Simulation summary

HSE06@PBE run on Cd6STe5 (Cm) finished: theoretical minimum vertical band gap = 1.104 eV
GGA-PBE run on Pb2TiSnO6 (Pmm2), (010) in-plane biaxial strain of +0.5% finished: hole conductivity effective mass (directional harmonic mean) = 0.626 mₑ, total energy per atom referenced to zero strain = 0.227 meV/atom, avg. in-plane stress (+ = tension) = 0.786 GPa
PBE+U run on K2Co2Zn4O7 (Pnnm) finished: net magnetization = 0.00 Bohr magnetons per atom
LDA run on SbScSe2Te (R3m) finished: cell volume per atom = 25.2 Å3/atom
GGA-PBEsol run on PtPdSnSi (Pmc2_1) finished: cell volume per atom = 17.2 Å3/atom
PBE+U run on Li3VF6 (lithium hexafluorovanadate(III)) (P2_1/c) finished: cell volume per atom = 10.6 Å3/atom [experiment: Li3VF6 (C2/c): volume 10.46 Å³/atom (diffraction)]
GGA-PBEsol run on CsNbF6 (cesium hexafluoroniobate) (R-3), uniaxial strain ∥ [0001]: -1.5% (remark: doubtful) finished: wavenumber of the lowest-lying optical phonon at the Brillouin zone centre (negative if imaginary) = 35.27 1/cm
r²SCAN run on theta-tantalum nitride (P-6m2), +1.5% biaxial (0001) strain at constant perpendicular cell length finished: N(E) within ~0.2 eV of EF = 0.035 states/eV per atom